1. LiCuFe2F8 (space group P-1, #2): r2SCAN+U net magnetic moment μ 0.0 μB/atom
2. Au3AsSe3 (space group R3c), compare: mixture: GGA-PBEsol volume calculated with the PBEsol functional 22.15 Å3/atom, formation energy calculated with the PBEsol functional -0.007 eV atom⁻¹
3. ErCrB4 (space group Cmmm, #65): GGA-PBE volumetric mass density 7.56 g/cm^3, signed distance to the hull of all other phases (positive above) 6 meV/atom, Fermi-level density of states 0.05 per eV per atom
4. CoAlF6 (space group R-3, #148), spin polarization neglected: r2SCAN+U cell volume per atom 10 Å3/atom
5. U3O8 (space group C2/m, #12): r2SCAN+U volumetric mass density 9.15 g/cm^3, signed distance to the hull of all other phases (positive above) 94 meV/atom; vs experimental value: U3O8 (orthorhombic, Amm2): density 8.34 g/cm³ (empirical density)
6. Pb2MnNbO6 (space group P2_1/c, #14): r2SCAN+rVV10 ΔHf -2.1 eV atom⁻¹
7. Lu6MnBi2 (space group P-62m, #189): r²SCAN cell volume per atom 27 Å3/atom
8. Cs2CaTiF6 (space group Fm-3m, #225): r²SCAN largest atomic magnetic moment 1.41 Bohr magnetons, saturation magnetization 0.13 T, ferromagnetic stabilization energy relative to the lowest competing magnetic order 0.0 meV per magnetic atom
9. hexagonal ZnTe (space group P6_3mc, #186): GGA-PBE calculated band gap Eg 1.1 eV; vs experimental value: ZnTe (P63mc): band gap 2.3 eV (nanostructure, micro-photoluminescence of single nanowires at room temperature)
10. rock salt NpSb: r2SCAN+rVV10 volumetric mass density 9.47 g/cm^3, signed distance to the hull of all other phases (positive above) -58 meV/atom, cohesion energy 4.74 eV atom⁻¹, Fermi-level density of states 0.20 per eV per atom
11. Hf2Pt2In (space group P4/mbm, #127): GGA-PBE net magnetic moment μ 0.0 μB/atom
12. NpAsS (space group P4/nmm, #129): r²SCAN ΔHf -1.6 eV atom⁻¹
13. Y2Sc3Cu5Ge5 (space group R3m, #160): r²SCAN cell volume per atom 17 Å3/atom
14. KAlS2 (space group C2/c): GGA-PBE volumetric mass density 1.92 g/cm^3, cohesion energy 3.91 eV atom⁻¹
15. TlBaI3 (space group Pnma, #62): r2SCAN+rVV10 ΔHf -1.5 eV atom⁻¹
16. BaLaLuBe2O6 (space group Cm, #8): HSE calculated minimum direct band gap 5.06 eV
17. CeNi2B2N (space group I4/mmm, #139): r²SCAN volumetric mass density 7.49 g/cm^3, signed distance to the hull of all other phases (positive above) 43 meV/atom, cohesion energy 5.90 eV atom⁻¹, Fermi-level density of states 0.67 per eV per atom
18. W3MnB4 (space group Amm2): r²SCAN bulk modulus B0 311 GPa
19. LuCuZn3Te5 (space group P3m1, #156): r²SCAN ΔHf -0.7 eV atom⁻¹
20. Nb3Fe (space group Pm-3n): GGA-PBE ΔHf 0.0 eV atom⁻¹
21. Sr2BiTe2 (space group Pmn2_1, #31): r2SCAN+rVV10 ΔHf -1.6 eV atom⁻¹
22. double perovskite Cs2TlAgBr6: r2SCAN+rVV10 net magnetic moment μ 0.0 μB/atom
23. BaTiS3 (space group C222_1, #20): r²SCAN cell volume per atom 23 Å3/atom; vs experimental value: BaTiS3 (P63/mmc): volume 22.92 Å³/atom (diffraction)
24. RbOsCl6 (space group R-3, #148): r2SCAN+rVV10 cell volume per atom 26 Å3/atom